First-principles data

[DFT-LDA] MgCN2 (I-42d): calculated E_g = 4.0 eV
[r2SCAN meta-GGA] Au3AgY4Te2 (Imm2, No. 44): calculated E_g = 0.0 eV
[PBEsol+DMFT] LaMn2SbAs (Cmcm): calculated E_g = 0.0 eV
[WC] K2CsF3 (P-3m1, No. 164): calculated E_g = 5.8 eV
[CAM-B3LYP] GeAs2Te4 (R-3m), -3.6% uniaxial strain along [1-100], other dimensions held: calculated E_g = 1.6 eV
[DFT (PBEsol)] Zn5Cd2MgS8 (P3m1, No. 156): calculated E_g = 1.6 eV
[DFT-LDA] CuMgBa2 (R3m, No. 160), in the Ba2MgPd lattice: calculated E_g = 0.0 eV
[DD-RSH-CAM] K2CN2 (C2/m): calculated E_g = 6.6 eV
[r2SCAN+rVV10] Cd4MgS2Se3 (R3m, No. 160): calculated E_g = 1.3 eV
[MS1] Ti2HfSi6 (C222, No. 21): calculated E_g = 0.0 eV
[ωB97X] LiCuZnSnS2Se2 (P1) (remark: doubtful: the cell isn't fully relaxed): calculated E_g = 6.1 eV
[revM06] Sr2Ba2SbBr5 (Immm, No. 71): calculated E_g = 3.2 eV
[HSE06 hybrid DFT] Ga7P5As2 (R3m, No. 160): calculated E_g = 1.9 eV
[DFT (PBEsol)] Li5H4F (R-3m, No. 166): calculated E_g = 3.4 eV
[evGW@r2SCAN] ZnHg3CdS5 (R3m, No. 160), under 2 GPa: calculated E_g = 0.9 eV
[HSE06 hybrid DFT] Rh5Nb (Cmmm, No. 65), under biaxial strain of +1.2% in the (001) plane: calculated E_g = 0.0 eV
[r2SCAN meta-GGA] Ba2GeTe2F2 (P-4m2, No. 115): calculated E_g = 0.9 eV
[HSE12s] Be2Si2PBi3 (C2, No. 5): calculated E_g = 0.7 eV
[HSE06 hybrid DFT] Y3CuSnSe7 (P63): calculated E_g = 2.0 eV
[r2SCAN+rVV10] ramsdellite TiO2 (Pnma, No. 62), under 20 GPa: calculated E_g = 2.3 eV [measured: TiO2 (anatase, I41/amd) at ambient pressure: band gap 3.29 eV]
[SCAN] PtCaSi (P4/nmm, No. 129): calculated E_g = 0.0 eV
[HSE06 hybrid DFT] Ba5P4 (Cmce, No. 64), under biaxial strain of +1.5% in the (001) plane: calculated E_g = 1.6 eV
[r2SCANh] LaLuCu2O2Se2 (P4mm), +1% biaxial strain in the (100) plane: calculated E_g = 2.1 eV
[HSE06 hybrid DFT] ZnNi2CaSr (Imm2, No. 44): calculated E_g = 0.0 eV
[TASK] TiGeO4 (P2/c, No. 13), in the SnGeO4 lattice: calculated E_g = 3.0 eV
[HSE06 hybrid DFT] GeSnSSe (Cm, No. 8): calculated E_g = 0.9 eV
[DFT (PBEsol)] Ni2LaMgP2 (P-3m1, No. 164), under biaxial strain of -1.5% in the (11-20) plane: calculated E_g = 0.0 eV
[M08-SO] AlInP2 (P3m1, No. 156), -2.25% axial strain along [0001] at fixed cross-section: calculated E_g = 4.0 eV [measured: Al0.5In0.5P (alloy, F-43m): smallest direct gap 2.69 eV (film, 5 K)]
[evGW0@r2SCAN] Sr2ScSbO6 (C2/m): calculated E_g = 6.6 eV
[r2SCAN+SOC] ReSSe (C2/m, No. 12): calculated E_g = 0.0 eV [measured: ReSSe (alloy, P-1): optical gap 1.39 eV (exciton peak in optical absorption)]
[HISS] Pd7Ti (Fm-3m, No. 225), under biaxial strain of +1.5% in the (001) plane: calculated E_g = 0.0 eV
[TASK] Cu4SiGeS6 (Cm, No. 8): calculated E_g = 0.2 eV